First-principles data

crystal; space group; case; method; remark; result; lab value
lead metastannate; R-3; -; rev-vdW-DF2; -; "median optical excitation energy 5.785 eV; ΔE relative to Fd-3m -124.7 meV/atom"; -
Sn2PbSe3; Immm; (001)-plane biaxial strain: +1.5%; HSE06; -; "strain energy Es 2.735 meV/atom; mean in-plane stress σ∥ (positive = tensile) 1.385 GPa"; -
Mg2Pb3Se4Te; Imm2; -; r2SCAN; -; heat of formation -0.8 eV/atom; -
LuSbO3; R3m; -; MACE-MPA-0 (machine-learned potential); -; average volume per atom 17 Å³ per atom; -
Al2CuPt2CoTi2; P-4m2; -; r2SCAN; not the ground state; heat of formation -0.8 eV/atom; -
tetragonal strontium hafnate; I4/mcm; -1.5% [110] uniaxial strain; SCAN+rVV10; -; "strain energy Es 2.941 meV/atom; uniaxial tensile stress (negative in compression) -4.516 GPa"; -
Zn3CrSe4; P-43m; without spin polarization; PBEsol; -; "length of lattice vector a 5.569 Å; D_calc 5.421 g/cc; mean nearest-neighbour (NN) spacing 2.448 Å"; -
γ-manganese sulfide; P63mc; -; r2SCAN; not the ground state; net spin moment 2.5 μB/atom; -
KNp2Te6; Immm; +2% biaxial strain in the (001) plane; HSE06; doubtful: the k-points may have missed a band edge, or a crossing of bands; "spin polarization around the Fermi energy 71.97 %; largest local magnetic moment (spin contribution) 3.593 μB"; -
Ni3Au2Ga2; R-3m; -; HSE06; -; elastic Debye temperature θD 216.9 K; -
PdAu2F5; C2/m; -1% uniaxial strain along [100]; r²SCAN+D3(BJ); doubtful; "lattice constant b 10.40 Å; distance from gold to the closest atom in its first coordination shell 2.073 Å; maximum first-shell Au–neighbour separation r_max 2.073 Å"; -
Ni10AlGaAs2; I4/mmm; -; r2SCAN; -; average volume per atom 12 Å³ per atom; -
CoCaSr2S6; P21/c; -; PET-OMat-S (machine-learned potential); -; "G_Hill 21.79 GPa; Young's modulus E in the Hill approximation 57.35 GPa; Voigt-Reuss-Hill Poisson ratio ν_VRH 0.316; polycrystalline longitudinal sound velocity 4.819 km/s; isotropic aggregate VS 2.499 km/s; elastic Debye temperature θD 296.2 K"; -
Zr3Ga2; P4/mbm; -; LDA; -; average volume per atom 19 Å³ per atom; volume = 19.94 Å³/atom (diffraction)
Zr2ScLiO6; R3; -; PBEsol; -; static dielectric constant κ 24; -
ZnIn2GeAs4; I-42m; -; PBEsol; -; wavenumber of the lowest-lying optical phonon at the Brillouin zone centre (negative if imaginary) 55.75 1/cm; -
antifluorite Li2S; Fm-3m; -; optB88-vdW; -; average volume per atom 15 Å³ per atom; volume = 15.62 Å³/atom (diffraction)
PbLa2ZnO6; R-3; -; PBEsol; doubtful; directionally averaged hole effective mass (harmonic mean) 0.996 m₀; -
lithium barium orthosilicate; I-42m; (100)-plane biaxial strain: -1%; PBEsol; -; CBM effective mass 0.50 m₀; -
Sc3AlO; Pm-3m; +1.5% biaxial strain in the (111) plane; MACE-MPA-0 (machine-learned potential); -; average volume per atom 17 Å³ per atom; -
InSiP; R3m; -; BLYP; -; CBM effective mass 0.05 m₀; -
Al2NbMo3N2; P3m1; -; r2SCAN; -; heat of formation -0.4 eV/atom; -
Ga4Li3NiCa2; P-4m2; -; MACE-MPA-0 (machine-learned potential); -; average volume per atom 19 Å³ per atom; -
Cs3H2F; Immm; -; PBEsol; without LO-TO splitting; highest phonon wavenumber at q = 0 (without LO–TO splitting) 616 1/cm; -